Crystal; Space group; System; Theory; Remark; Result; lab value
ordered Cs0.75K0.25AgO; Imm2; -; mBJ; -; directional harmonic mean hole mass ⟨1/m_h*⟩⁻¹ 1.787 m₀; -
ordered Mg0.5Zn0.5H2O2; P2/m; -; LDA; -; E_f -1.80 eV per atom; -
beta-InSe; -; 2D sheet, 2 ML; optB86b-vdW; -; VBM depth below vacuum 5.82 eV; -
ordered AlSe0.5S0.5; P-6m2; iodine substituting for sulfur (IS), 1-in-18 replacement; PBE+D3(BJ); -; "total spin magnetic moment of the cell 0.998 μB; maximum atom-resolved spin moment 0.012 μB"; -
Al1 Sb1; F-43m; -; r²SCAN; -; average volume per atom 29.4 A^3/atom; volume 28.86 Å³/atom (diffraction)
C1 Si1; Cm; (010)-oriented surface, 8.4 Å thin film; GGA-PBE; -; "nearest-neighbor distance averaged over all atoms 1.722 Å; geometric slab thickness excluding atomic radii 7.687 Å; shortest interatomic distance 1.400 Å"; -
ordered Hf0.75Ti0.25SSe; P3m1; neutral selenium vacancy (VSe) (site 3 of 4), periodic cell with 48 atoms; PBE+D3(BJ); -; calculated energy of the lowest unoccupied state relative to the highest occupied state 0.000 eV; -
Sn5S3Se7; Cm; sheet, 1 layer; PBE+D3(BJ); doubtful; VBM depth below vacuum 6.04 eV; -
C; -; substitutional phosphorus (PC) in a sheet, 1-in-32 replacement; LDA; doubtful: the moment doesn't fit the electron count, so bands are partly filled on this k-mesh; "total spin magnetic moment of the cell 0.767 μB; maximum atom-resolved spin moment 0.047 μB"; -
Al2 Ga4 S3 Se3; Cm; -; PBE+D3(BJ); doubtful; electron effective mass 0.42 m₀; -
Co1 Ge2 Mn1; C2/m; -; vdW-DF-cx; -; magnetic moment 0.18 μB/atom; -
ordered Mg0.5Zn0.5O; P4/mmm; (110)-oriented surface, 8.5 Å thin film; PBEsol+D3(BJ); -; E_surf 1.55 J m⁻²; -
A15 Nb3Ge; -; molybdenum substituting for niobium (MoNb), 1-in-24 replacement; MACE-MPA-0 (machine-learned potential); -; ΔE_sub -0.01 eV; -
In; I4/mmm; (100)-oriented surface, 15.4 Å thin film; GGA-PBEsol; -; E_surf 0.53 J m⁻²; In (I4/mmm): mean surface energy 0.6 J/m²
Mo1 Nb1 W1; P3m1; neutral molybdenum vacancy (VMo), relative to the pure elements, supercell of 27 atoms; MACE-MPA-0 (machine-learned potential); -; E_f 3.47 eV; -
β-NaS; -; (11-20)-oriented surface, 4.5 Å thin film; GGA-PBE; -; CBM depth below vacuum 1.66 eV; -